formula & symmetry & system & experiment & functional & remark & result \\
\hline
CuPbF6 & P-1 & neutral Pb_Cu defect, 32-atom simulation cell & - & DFT-r2SCAN & - & total magnetization of the cell 3 μB; highest spin magnetic moment among all atomic sites 0.832 μB \\
Nb5Si3 & Fmmm & Hf_Nb defect (4-fold site), 1 out of 20 & - & DFT (LDA) & doubtful: it includes the strain energy of another functional's geometry & energy of substitution -0.1 eV \\
YZn2Ga & P6_3/mmc & - & - & DFT-PBEsol & - & ΔE_f -0.4 eV per atom \\
Pd3Se & I-4 & (110) surface, 14.3 Å film & - & TM & doubtful: it includes the strain energy of another functional's geometry & γ_surf 1.6 J/m^2 \\
Ir8Rh (100) surface & I4/mmm & 16.2-Å-thick slab & - & optB88-vdW & doubtful: it includes the strain energy of another functional's geometry & γ_surf 3.5 J/m^2 \\
B2NP (100) surface & P-4m2 & 10.1-Å-thick slab & - & TPSS & doubtful & vacuum work function 4.8 eV \\
Ti2GaC MAX phase & P6_3/mmc & W_Ti defect, 1 out of 16 & - & WC & - & D(E) averaged from about 0.4 eV below to about 0.4 eV above E_F 0.377 states/eV per atom \\
GaAlP2 & C2 & Pb_Ga defect (site 3 of 3), 1 out of 9 & - & PET-OMat-S (machine-learned potential) & - & energy of substitution 1.9 eV \\
antiperovskite Co4N & - & Mg_Co defect (12-fold site), x_Mg = 6.25% & - & PBEsol+DMFT & - & largest screened d-shell local moment in the paramagnetic phase 1.675 μB; highest instantaneous on-site magnetic moment of the d electrons 1.899 μB \\
Sr2CuGaO3S & P4/nmm & - & band gap = 2.43 eV (powder, diffuse reflectance) & HSE12 & - & calculated smallest direct gap 2.474 eV \\
Mg3Y3PdCuGa & P-6 & Cd substituting for Cu, 16.7% Cd & - & DFT-HSE06 & - & D(E) averaged from about 0.4 eV below to about 0.4 eV above E_F 0.587 states/eV per atom \\
ZrIrCu (100) surface & Cmcm & 8.4-Å-thick slab & - & r²SCAN+SOC & doubtful: it includes the strain energy of another functional's geometry & γ_surf 2.2 J/m^2 \\
Ga2GeO5 & Pnnm & C_Ga defect (5-fold site), 1 out of 8 & - & DFT-PBEsol & - & calculated highest occupied to lowest unoccupied eigenvalue gap 0.000 eV \\
B2 NiAl & Pm-3m & Cr_Ni defect, x_Cr = 6.25% & - & DFT-PBEsol & - & lattice constant a 2.870 Å; average bond length at the dopant site (8 nearest neighbors) 2.506 Å; change in average atomic volume 0.726 % \\
CoVO4 & C2/m & Sn substituting for V, 1 in 6 & - & r²SCAN+rVV10 & doubtful: it includes the strain energy of another functional's geometry & energy of substitution 5.7 eV \\
KLi2As & R-3m & - & - & DFT-PBEsol & - & orientationally averaged effective hole mass (harmonic average) 0.306 m_0; Voigt–Reuss–Hill shear modulus 15.76 GPa; Young's modulus E in the Hill approximation 37.76 GPa; elastic constant C11 77.39 GPa; elastic constant C12 10.86 GPa \\
In4GaAl2As7 & P1 & neutral Al_As defect (site 7 of 7), 28-atom simulation cell & - & DFT-HSE06 & - & calculated largest E_g near the Fermi energy 0.580 eV; calculated highest occupied to lowest unoccupied eigenvalue gap 0.000 eV; total magnetization of the cell 0.000 μB; highest spin magnetic moment among all atomic sites 0.000 μB \\
Ca3SeC3 & P-6m2 & (11-20) surface, 10.1 Å film & - & sX-LDA & - & CBM depth below vacuum 2.8 eV \\
Cu6ZnGa & P-6m2 & neutral H_i defect, 24-atom simulation cell & - & r²SCAN+D3(BJ)-ATM & - & D(E) averaged from about 0.4 eV below to about 0.4 eV above E_F 0.271 states/eV per atom \\
MgBiO3 & R3 & Na_Mg defect (site 2 of 2), 1 out of 8 & - & DFT-r2SCAN & - & energy of substitution 3.4 eV \\
ZrNb5N6 & P-6m2 & O_N defect (site 1 of 3), 1 out of 24 & - & DFT-PBEsol & - & energy of substitution -1.1 eV \\
La2IrRhB2N2 & P-4m2 & - & - & PET-OMAD-S (machine-learned potential) & - & lowest ω_opt(Γ) (< 0 if imaginary) 37.20 cm^-1 \\
SrCrMn2F8 & Cmmm & - & - & HSEsol & not the ground state & net spin moment 1.2 Bohr magnetons per atom \\
pyrite-type MgTe2 (110) surface & - & 12.4-Å-thick slab & - & HSE06@PBE & - & calculated E_gap 1.7 eV \\